{"compound": "monoclinic Na₂Cu₂ZrS₄", "space_group": "C2/m", "method": "HSE06", "computed energy band gap [eV]": 0.8}
{"compound": "LiAlC", "space_group": "Pnma", "method": "HSE06", "computed energy band gap [eV]": 1.7}
{"compound": "monoclinic RbNbO₂Cl₂", "space_group": "P2₁/m", "method": "HSE06", "computed energy band gap [eV]": 3.6}
{"compound": "NaCl-type thallium monobromide", "method": "r2SCAN+rVV10", "computed energy band gap [eV]": 2.3, "experiment": "TlBr (cubic, Pm-3m): band gap 2.68 eV (298 K)"}
{"compound": "orthorhombic Au₂Cd", "space_group": "Immm", "method": "r2SCAN", "computed energy band gap [eV]": 0.0}
{"compound": "KAsSe2", "space_group": "P-1", "method": "DD-r2SCANH with spin-orbit coupling", "computed energy band gap [eV]": 2.3}
{"compound": "tetragonal CsMg₂BiTe", "space_group": "I4mm", "method": "HSE06", "computed energy band gap [eV]": 1.9}
{"compound": "NaAlP2O7", "space_group": "P21/c", "method": "HSE06", "computed energy band gap [eV]": 7.2}
{"compound": "rhombohedral AuScGeTe₃", "space_group": "R3m", "method": "HSE06", "computed energy band gap [eV]": 0.6}
{"compound": "hexagonal antimony(V) chloride (SbCl₅)", "space_group": "P6₃/mmc", "method": "r2SCAN+D4", "computed energy band gap [eV]": 2.0}
{"compound": "NaPb3SbS5", "space_group": "P1", "method": "r2SCAN+rVV10", "computed energy band gap [eV]": 1.0}
{"compound": "tetragonal La₃Pt₄Ge₁₆", "space_group": "I4/mmm", "method": "r2SCAN", "computed energy band gap [eV]": 0.0}
{"compound": "cristobalite silicon(IV) oxide", "space_group": "P4₁2₁2", "method": "HSE06", "computed energy band gap [eV]": 7.6, "experiment": "SiO2 (amorphous, fused silica): band gap 9.0 eV (298 K)"}
{"compound": "monoclinic K₂(ClF₄)(HF₂)", "space_group": "P2₁/c", "method": "HSE06", "computed energy band gap [eV]": 5.9}
{"compound": "monoclinic PbSi₂O₅", "space_group": "C2", "method": "DD-r2SCANH with spin-orbit coupling", "computed energy band gap [eV]": 5.6}
{"compound": "hexagonal caesium hydride (CsH)", "space_group": "P-6m2", "method": "HSE06", "computed energy band gap [eV]": 3.6, "experiment": "CsH (Fm-3m): band gap 4.4 eV (at zero pressure)"}
{"compound": "ThO2", "space_group": "Pnma", "method": "DD-r2SCANH with spin-orbit coupling", "computed energy band gap [eV]": 5.7, "experiment": "ThO2 (fluorite (cubic), Fm-3m): band gap 5.4 eV (single crystal, spectroscopic ellipsometry)"}
{"compound": "monoclinic AgAsS₂", "space_group": "Cc", "method": "r2SCAN", "computed energy band gap [eV]": 1.2, "experiment": "AgAsS2 (C2/c): band gap 1.95 eV (powder, diffuse reflectance absorption edge)"}
{"compound": "Mg2H2Se", "space_group": "P-3m1", "method": "HSE06", "computed energy band gap [eV]": 1.6}
{"compound": "trigonal BaCd₂P₂", "space_group": "P-3m1", "method": "HSE06", "computed energy band gap [eV]": 1.5, "experiment": "band gap 1.46 eV (powder, photoluminescence)"}
{"compound": "zinc-blende ZnS", "space_group": "F-43m", "method": "HSE06", "computed energy band gap [eV]": 3.4, "experiment": "band gap 3.7 eV (zinc blende)"}
{"compound": "titanite-type CaAlTaO₅", "method": "DD-r2SCANH with spin-orbit coupling", "computed energy band gap [eV]": 6.8}
{"compound": "monoclinic arsenious sulfide (As₂S₃)", "space_group": "C2", "method": "r2SCAN+D4", "computed energy band gap [eV]": 1.5, "experiment": "As2S3 (amorphous): optical gap 2.32 eV (298 K, Tauc gap)"}
{"compound": "hexagonal ordered In₀.₅Ga₀.₅S", "space_group": "P6₃mc", "method": "HSE06", "computed energy band gap [eV]": 2.1}